First-principles data

Task: estimate the DFT (PBE) result for monoclinic Hf3NbC2N2 (Cm).
Answer: lattice parameter a 10.71 angstrom, unit cell dimension b 3.220 angstrom, lattice parameter c 5.578 angstrom, mass density 11.92 g/cc, mean nearest-neighbour (NN) spacing 2.249 angstrom and lattice angle β of the conventional cell 99.97 degrees

Q: What does DFT (PBE) give for Mg2CdZn2O5 (R3m) (+1% uniaxial strain along [11-20])?
A: The lattice parameter a is 3.319 angstrom, the lattice parameter c is 41.18 angstrom, the mass density is 4.680 g/cc, the mean nearest-neighbour (NN) spacing is 2.009 angstrom, the shortest Cd–neighbor distance in the first coordination shell is 2.177 angstrom and the d_max from Cd to its first coordination shell is 2.235 angstrom.

Q: What does DFT (PBE) give for Ag2Ga (P-62m)?
A: The lattice parameter a is 7.805 angstrom, the lattice parameter c is 2.948 angstrom, the mass density is 9.142 g/cc, the mean nearest-neighbour (NN) spacing is 2.762 angstrom, the shortest Ga–neighbor distance in the first coordination shell is 2.719 angstrom and the d_max from Ga to its first coordination shell is 2.948 angstrom.

Q: What does DFT (PBEsol) give for tetragonal ordered PbS0.2Te0.8 (I4/mmm) (+1% isotropic strain within the (001) plane)?
A: The lattice parameter a is 4.540 angstrom, the lattice parameter c is 31.62 angstrom, the mass density is 8.042 g/cc, the mean nearest-neighbour (NN) spacing is 3.104 angstrom, the shortest Te–neighbor distance in the first coordination shell is 3.152 angstrom and the d_max from Te to its first coordination shell is 3.302 angstrom.

Task: estimate the r2SCAN meta-GGA result for tetragonal La2Rh2Cd (P4/mbm).
Answer: lattice parameter a 7.758 angstrom, lattice parameter c 3.882 angstrom, mass density 8.472 g/cc and mean nearest-neighbour (NN) spacing 2.905 angstrom

Task: estimate the DFT (PBEsol) result for monoclinic LuScSi2O7 (C2).
Answer: lattice parameter a 6.595 angstrom, unit cell dimension b 8.617 angstrom, lattice parameter c 4.702 angstrom, mass density 4.933 g/cc, mean nearest-neighbour (NN) spacing 1.726 angstrom and lattice angle β of the conventional cell 102.1 degrees

Experimentally, Nb2O5 (phase not stated) has a density of 4.46 g/cm³.
Q: What does DFT (PBE) give for orthorhombic Nb2O5 (Pbam)?
A: The lattice parameter a is 5.730 angstrom, the unit cell dimension b is 12.10 angstrom, the lattice parameter c is 3.585 angstrom, the mass density is 3.552 g/cc, the mean nearest-neighbour (NN) spacing is 1.855 angstrom and the shortest Nb–neighbor distance in the first coordination shell is 1.801 angstrom.

Task: estimate the PBE+D3(BJ) result for monoclinic MgSnO2 (Pm).
Answer: lattice parameter a 6.162 angstrom, unit cell dimension b 4.012 angstrom, lattice parameter c 8.365 angstrom, mass density 4.284 g/cc, mean nearest-neighbour (NN) spacing 2.051 angstrom and lattice angle β of the conventional cell 100.2 degrees

Q: What does DFT-LDA give for orthorhombic ordered In0.2Al0.8As0.8Sb0.2 (Imm2) ([100] axis strained uniaxially by +2.4%)?
A: The lattice parameter a is 4.214 angstrom, the unit cell dimension b is 4.114 angstrom, the lattice parameter c is 28.70 angstrom, the mass density is 4.300 g/cc, the mean nearest-neighbour (NN) spacing is 2.498 angstrom and the shortest Al–neighbor distance in the first coordination shell is 2.458 angstrom.

In experiments on BaHgGeSe4 (Ama2), a = 11.255, b = 11.033, c = 6.685 Å (153 K, X-ray diffraction, on the paper's own axes) and the density is 5.812 g/cm³ (orthorhombic, 153 K, calculated from lattice parameters, X-ray).
Task: estimate the r2SCAN meta-GGA result for orthorhombic BaHgGeSe4 (Ama2).
Answer: lattice parameter a 11.39 angstrom, unit cell dimension b 11.16 angstrom, lattice parameter c 6.770 angstrom, mass density 5.609 g/cc, mean nearest-neighbour (NN) spacing 2.533 angstrom and shortest Se–neighbor distance in the first coordination shell 2.330 angstrom

Q: What does DFT (PBE) give for SiGe (Pmma)?
A: The lattice parameter a is 3.960 angstrom, the unit cell dimension b is 3.967 angstrom, the lattice parameter c is 5.597 angstrom, the mass density is 3.804 g/cc, the mean nearest-neighbour (NN) spacing is 2.406 angstrom and the shortest Ge–neighbor distance in the first coordination shell is 2.426 angstrom.

Experiment gives TlTaS3 (Pnma) a = 9.228, b = 3.503, c = 14.209 Å (diffraction, on the paper's own axes).
Task: estimate the r2SCAN meta-GGA result for TlTaS3 (Pnma) (+0.75% uniaxial strain along [100]).
Answer: lattice parameter a 9.395 angstrom, unit cell dimension b 3.522 angstrom, lattice parameter c 14.39 angstrom, mass density 6.717 g/cc, mean nearest-neighbour (NN) spacing 2.512 angstrom and shortest S–neighbor distance in the first coordination shell 2.240 angstrom

Q: What does DFT (PBEsol) give for tetragonal Co3Pt2Cu3 (P-4m2) ([001] axis strained uniaxially by +2.25%)?
A: The lattice parameter a is 3.611 angstrom, the lattice parameter c is 7.436 angstrom, the mass density is 12.98 g/cc, the mean nearest-neighbour (NN) spacing is 2.553 angstrom, the shortest Pt–neighbor distance in the first coordination shell is 2.553 angstrom and the d_max from Pt to its first coordination shell is 2.626 angstrom.

Task: estimate the DFT-LDA result for rhombohedral ordered LiCl0.5I0.5 (R-3m).
Answer: lattice parameter a 3.859 angstrom, lattice parameter c 18.62 angstrom, mass density 3.657 g/cc, mean nearest-neighbour (NN) spacing 2.661 angstrom, shortest Cl–neighbor distance in the first coordination shell 2.602 angstrom and d_max from Cl to its first coordination shell 2.602 angstrom

Q: What does DFT (PBE) give for Mg3ZnO4 (R-3m)?
A: The lattice parameter a is 3.024 angstrom, the lattice parameter c is 29.56 angstrom, the mass density is 4.304 g/cc, the mean nearest-neighbour (NN) spacing is 2.129 angstrom, the shortest Zn–neighbor distance in the first coordination shell is 2.163 angstrom and the d_max from Zn to its first coordination shell is 2.163 angstrom.

Task: estimate the r2SCAN meta-GGA result for orthorhombic GaVO4 (Cmmm).
Answer: lattice parameter a 6.270 angstrom, unit cell dimension b 6.564 angstrom, lattice parameter c 2.859 angstrom, mass density 5.212 g/cc and mean nearest-neighbour (NN) spacing 1.874 angstrom